DFT results

Crystal; Symmetry; Case; Theory; Remark; Result; experiment
Ca₃BN₂Br₃; No. 155; -; DFT (LDA); doubtful: it includes the strain energy of another functional's geometry; heat of formation -2.04 eV atom⁻¹; -
tetragonal barium metatitanate; No. 99; -; GW (G0W0 from PBE); -; calculated minimum direct band gap 3.722 eV; smallest direct gap 3.13 eV (tetragonal, single crystal, 298 K, from k^2 extrapolation, optical absorption edge)
SnPb₂Si₃Ge₆; No. 157; -2.4% (0001) biaxial strain; DFT (r2SCAN); doubtful; ΔE vs. the undeformed cell 14.23 meV per atom; -
Mg₂ZnO₃; No. 164; [0001] axis strained uniaxially by -0.5%; hybrid DFT (HSE06); -; calculated bandgap 4.98 eV; -
SnPbZrTiO₆; No. 44; +1.2% (001) biaxial strain; DFT (r2SCAN); -; calculated minimum direct band gap 2.372 eV; -
Ti3Co2Ni2Si5; Pmm2; -; WC; -; density of states within about 0.4 eV of the Fermi energy 0.396 states/eV per atom; -
β-silver bismuth diselenide; -; -; revPBE+D3(BJ); -; V/N 23.6 Å^3/atom; volume 24.77 Å³/atom (diffraction)
ordered WS₀.₇₅Se₁.₂₅; No. 8; Cm atomic arrangement with 50% mixed pairs; GFN1-xTB (tight binding); -; V/N 18.1 Å^3/atom; -
ScGaO₃; No. 161; -; hybrid DFT (HSE06); -; calculated minimum direct band gap 5.259 eV; -
MnFeAlAs; No. 4; -; PET-OMat-S (machine-learned potential); -; V/N 13.1 Å^3/atom; -
CdSnO₂; No. 6; -; PET-MAD-S 1.6+D3(BJ) (machine-learned potential); -; V/N 16.6 Å^3/atom; -
CuAg₂Sn; No. 225; -; DFT-PBE; -; heat of formation 0.11 eV atom⁻¹; -
Co₂Ni₂BiAs₃; No. 25; P = 20 GPa; DFT-PBEsol; -; density of states within about 0.2 eV of the Fermi energy 0.570 states/eV per atom; -
CsMgI3; P63/mmc; -; PET-OMat-S (machine-learned potential); -; heat of formation -1.40 eV atom⁻¹; -
BiSb3Se2Te4; Imm2; -; BLYP; -; density of states within about 0.2 eV of the Fermi energy 0.594 states/eV per atom; -
Sc₂ZnPb; No. 123; -; DFT-PBEsol; without LO-TO splitting; maximum zone-center phonon frequency (no LO-TO splitting) 222 cm⁻¹; -
Na₂InSn; No. 216; -; SevenNet-l3i5 (machine-learned potential); -; lowest optical phonon frequency at Γ (imaginary shown as negative) 44.98 cm⁻¹; -
HfVN2F2; Pm; -; DFT (r2SCAN); doubtful: it includes the strain energy of another functional's geometry; heat of formation -2.24 eV atom⁻¹; -
MgCuO₂; No. 99; P = 8 GPa; DFT (LDA); doubtful; density of states within about 0.4 eV of the Fermi energy 0.241 states/eV per atom; -
SnCdGe₂N₄; No. 8; -; HSE06@PBE; -; calculated bandgap 0.89 eV; -
TaMo₇; No. 12; P = 16 GPa; DFT (r2SCAN); -; V/N 15.1 Å^3/atom; -
CaZn₅; No. 191; -; DFT (LDA); -; density of states within about 0.2 eV of the Fermi energy 0.320 states/eV per atom; -
KNiPS4; P42/mnm; -; DFT-PBEsol; doubtful; hole effective mass (harmonic mean over directions) 4.308 m_e; -
Co2PtPd; P4mm; -2.4% biaxial strain in the (110) plane; SevenNet-l3i5 (machine-learned potential); -; V/N 13.3 Å^3/atom; -